Calculated properties

When neutral selenium on the antimony site (site 2 of 2) in Ge3Sb2Se2Te4 (Cm, monoclinic) (33-atom cell, from the pure elements) is calculated with r2SCAN+rVV10, the defect formation enthalpy ΔHf is 0.86 eV.
When palladium-site tin in PdIn (Pm-3m, cubic) (1 in 16) is calculated with optB86b-vdW, the density of states N(E) averaged over approximately EF ± 0.4 eV is 0.339 states/eV per atom.
We ran vdW-DF-cx on BaAuAl6 (P4/mmm, tetragonal) and found that its density of states N(E) averaged over approximately EF ± 0.4 eV is 0.262 states/eV per atom.
When the (111) Hf2Rh6C surface (Fm-3m, cubic) (4.6 Å film) is calculated with hybrid DFT (HSE06) (remark: doubtful), the density of states N(E) averaged over approximately EF ± 0.2 eV is 0.792 states/eV per atom.
We ran r2SCAN+D3(BJ)-ATM on Br substituting for I (site 3 of 3) in LuSbI6 (C2) (1 in 24) and found that its substitution energy E_sub is -0.43 eV.
When Ti3Cr5 (Im-3m, cubic) is calculated with DFT (PBEsol), the cell volume per atom is 12.8 Å³ per atom.
We ran rVV10 on a sheet of CrGaSe3 (P21/m) (1 layer) and found that its electron affinity (EA) is 4.93 eV.
We ran DFT (PBEsol) on the (110) FeCo5 surface (P4/mmm, tetragonal) (10.4 Å film) and found that its surface energy γ is 2.95 J/m2.
We ran hybrid DFT (HSE06) on Ti substituting for Ba in Ba2CuO3 (Immm) (1 in 10) and found that its density of states N(E) averaged over approximately EF ± 0.4 eV is 0.001 states/eV per atom, its net spin magnetization integrated over the cell is 1 μB and its largest on-site spin moment is 0.669 μB.
We ran PBEsol+DMFT on FePtAu4 (C2/m, monoclinic) and found that its long-time d-shell moment in the paramagnet (maximum over sites) is 2.807 μB and its maximum instantaneous local moment of a d shell is 2.897 μB.
We ran DFT (PBEsol) on the (001) surface of CoGa2Al6 (Immm) (18.7 Å film) and found that its work function is 4.47 eV.
We ran DFT (PBEsol) on RuCoGaGe (F-43m) and found that its formation energy per atom is -0.25 eV/atom.
We ran hybrid DFT (HSE06) on the (110) InBN2 surface (I-42d, tetragonal) (7.9 Å film) and found that its electron affinity (EA) is 3.68 eV.
When WMo3S4Se4 (Imm2, orthorhombic) is calculated with optB88-vdW, the theoretical largest Eg near the Fermi energy is 0.929 eV and the theoretical energy gap between occupied and unoccupied states is 0.929 eV.
When the (110) HfNi2Te3 surface (C2/m, monoclinic) (11.2 Å film) is calculated with r2SCAN+rVV10 (remark: doubtful: it includes the strain energy of another functional's geometry), the surface energy γ is 0.67 J/m2.
We ran r2SCAN+SOC on the (110) NbV2Mo surface (P4/mmm, tetragonal) (8.7 Å film) and found that its work function is 4.58 eV.
When W substituting for Ag (5-fold site) in Ag6GeSO8 (I41/amd) (1 in 12) is calculated with PBEsol0, the net spin magnetization integrated over the cell is 1 μB and the largest on-site spin moment is 0.307 μB.
When a nanosheet of TiMnS4 (P2/m, monoclinic) (2 layers) is calculated with BEEF-vdW, the cleavage energy Ecl is 0.23 J/m2.
We ran DFT (PBEsol) on TiVMo2O6 (R3, rhombohedral) (remark: doubtful: it relaxed to a cell whose proportions differ from the given one's by over 8%) and found that its density of states N(E) averaged over approximately EF ± 0.4 eV is 0.585 states/eV per atom, its electron spin polarization in an energy window around EF is -14.43 % and its largest on-site spin moment is 0.886 μB.
We ran SevenNet-l3i5 (machine-learned potential) on iridium-site platinum in IrAg2Zn5 (C2/m, monoclinic) (1 in 4) and found that its substitution energy E_sub is -0.50 eV.
We ran r2SCAN+rVV10 on CrMnO4 (Cmcm, orthorhombic) (remark: not the ground state) and found that its largest on-site spin moment is 3.861 μB.
When Ta3V2C5 (R-3m, rhombohedral) is calculated with r2SCAN+D3(BJ), the density of states N(E) averaged over approximately EF ± 0.4 eV is 0.416 states/eV per atom.
When a neutral vacant nitrogen site in LaN2 (I4/mmm, tetragonal) (24-atom cell, La-rich) is calculated with hybrid DFT (HSE06) (remark: doubtful: it includes the strain energy of another functional's geometry), the defect formation enthalpy ΔHf is -2.05 eV.
We ran DFT-LDA on indium-site zinc (next to 1 P and 3 S) in In5P3S3 (Pm, monoclinic) (1 in 15) and found that its theoretical largest Eg near the Fermi energy is 0.265 eV and its theoretical energy gap between occupied and unoccupied states is 0.174 eV.
When MgTiO3 (P-1) is calculated with rigid-ion Morse (force field), the Voigt–Reuss–Hill shear modulus is 29.69 GPa, the VRH Young's modulus is 78.43 GPa, the isotropic Poisson ratio (VRH) is 0.321, the vL (polycrystal) is 6.383 km s⁻¹, the transverse elastic wave velocity in the polycrystal is 3.277 km s⁻¹ and the ΘD (elastic) is 448.8 K. In the lab, MgTiO3 (R-3) shows a Debye temperature of 687 K (from elastic constants, from the density and sound velocities measured by Liebermann). In the lab, MgTiO3 (ilmenite structure, R-3) shows a longitudinal speed of sound of 8.38 km/s (polycrystal) and a transverse speed of sound of 4.49 km/s (polycrystal).
We ran DFT (PBEsol) on VCo2Sn3 (Cmmm, orthorhombic) and found that its magnetization M is 0.31 μ_B/atom.
When a neutral vacant arsenic site (site 4 of 4) in Al2PAs (P3m1, trigonal) (64-atom cell) is calculated with DFT-LDA (remark: doubtful: the moment doesn't fit the electron count, so bands are partly filled on this k-mesh), the net spin magnetization integrated over the cell is 0.556 μB and the largest on-site spin moment is 0.095 μB.
When the (001) surface of Zr2TiRh3 (Immm) (7.3 Å film) is calculated with PET-OMat-S (machine-learned potential), the surface energy γ is 1.33 J/m2.
When Si substituting for Sb in CdSb2 (I4122) (1 in 16) is calculated with DFT (PBEsol), the substitution energy E_sub is 1.05 eV.
When Sb substituting for Te in AgCuGa2Se2Te2 (C2) (1 in 10) is calculated with r2SCAN+D3(BJ)-ATM, the theoretical largest Eg near the Fermi energy is 0.477 eV and the theoretical energy gap between occupied and unoccupied states is 0.000 eV.
When a neutral Ar interstitial in KAuHgS2 (P-1) (30-atom cell) is calculated with hybrid DFT (HSE06), the theoretical largest Eg near the Fermi energy is 2.641 eV and the theoretical energy gap between occupied and unoccupied states is 2.641 eV.
We ran AM05 on antimony-site selenium (next to 4 Ga) in GaAlAsSb (P3m1, trigonal) (1 in 9) (remark: doubtful: it includes the strain energy of another functional's geometry) and found that its substitution energy E_sub is -0.13 eV.